Computed values

AlAuS2 (space group R-3m, no. 166), +2% biaxial (0001) strain at constant perpendicular cell length; mBJ; computed E_gap: 2.6 eV
AlNbRu (space group Cmcm, no. 63); PBEsol+DMFT; computed E_gap: 0.0 eV
ε-InSe; r²SCANh; computed E_gap: 1.3 eV; vs experiment: band gap 1.31 eV (4 K, near-band-edge photoluminescence peak)
MgCu2In2S5 (space group Cm), +4.5% biaxial strain in the (010) plane, other dimensions held; TASK; computed E_gap: 0.5 eV
Br3ClKOV (space group P1, no. 1), ε_biax = -0.75% in the (001) plane; DFT (LDA); computed E_gap: 0.7 eV
HfZn7 (space group Fm-3m, no. 225); r²SCAN+SOC; computed E_gap: 0.0 eV
Mo2RhV3 (space group P4/mmm, no. 123), constrained to the Ta3Mo2Rh lattice; HSEsol+SOC; computed E_gap: 0.0 eV
MgO2Zn (space group P-4m2, no. 115), under an applied pressure of 3 GPa; GW (G0W0 from r²SCAN); computed E_gap: 4.2 eV; vs experiment: Mg0.5Zn0.5O (alloy): band gap 4.5 eV (film)
NTaTi (space group P-3m1, no. 164); hybrid DFT (HSE06); computed E_gap: 0.0 eV
O2S (space group Aea2, no. 41); HSE06+D3(BJ); computed E_gap: 4.3 eV
AlIr (space group P3m1, no. 156), constrained to the NiAl lattice; hybrid DFT (HSE06); computed E_gap: 0.0 eV
As4BeSiSnZn (space group I-4, no. 82); DD-PBE0; computed E_gap: 1.1 eV
LaO3Sc (space group P-6m2, no. 187), constrained to the LaYO3 lattice; DFT (r2SCAN); computed E_gap: 1.9 eV; vs experiment: unstrained LaO3Sc (Pnma): band gap 6.0 eV (onset of optical conductivity)
C6GeSi5 (space group P3m1, no. 156), constrained to the SnSi5C6 lattice; hybrid DFT (HSE06); computed E_gap: 2.6 eV
Ta2NbMo3C3 (space group P3m1); r²SCAN+D3(BJ)-ATM; computed E_gap: 0.0 eV
Mg2Zn4Se5Te (space group P3m1); evGW0@r²SCAN; computed E_gap: 2.2 eV
O6PtSr2Ti (space group I4/m, no. 87); r²SCAN0; computed E_gap: 3.7 eV
C3GeSi4 (space group Pmm2, no. 25); LAK; computed E_gap: 0.0 eV
Al2GaN3 (space group Cmc21, no. 36); DFT (PBEsol); computed E_gap: 3.3 eV; vs experiment: Al2GaN3 (alloy, P63mc): band gap 4.87 eV (film, optical transmittance and reflectance)
Ge2HfZr (space group R-3m, no. 166), constrained to the HfTiGe2 lattice; hybrid DFT (HSE06); computed E_gap: 0.0 eV
CClN (space group Pmmn, no. 59), under an applied pressure of 1.5 GPa; HSE06+D3; computed E_gap: 7.0 eV
ZrHfNbN3 (space group P3m1), -2.25% biaxial strain in the (0001) plane; rev-vdW-DF2; computed E_gap: 0.0 eV
LuMoN3 (space group Cmcm, no. 63), constrained to the BiMoN3 lattice; hybrid DFT (HSE06); computed E_gap: 1.3 eV
CsKAgSb (space group P21/m), -3.6% biaxial strain in the (001) plane, other dimensions held; DD-r²SCANH; computed E_gap: 2.0 eV
TaW2MoSi8 (space group Cmmm); HISS; computed E_gap: 0.0 eV
Cu3KP2Rb2 (space group R-3m, no. 166); HISS; computed E_gap: 2.3 eV
Ti2Sn3S7Se3 (space group P3m1), +1.5% uniaxial strain along [11-20]; HSE06+D3(BJ); computed E_gap: 0.7 eV
C4SiTi2V (space group P3m1, no. 156), constrained to the TaTi2SiC4 lattice; DFT (PBEsol); computed E_gap: 0.0 eV
LaLuNb2O8 (space group I-4); hybrid DFT (HSE06); computed E_gap: 5.6 eV
Ge2MoTi3 (space group P4/mmm, no. 123); r²SCAN+rVV10; computed E_gap: 0.0 eV
Al2As2In3NP2 (space group Cm, no. 8); DFT (r2SCAN) (remark: doubtful: the gap is so narrow that the bands may be crossed or inverted); computed E_gap: 0.1 eV
LaAlSn2 (space group P-3m1), on the lattice of LaAlGe2; DFT (PBEsol); computed E_gap: 0.0 eV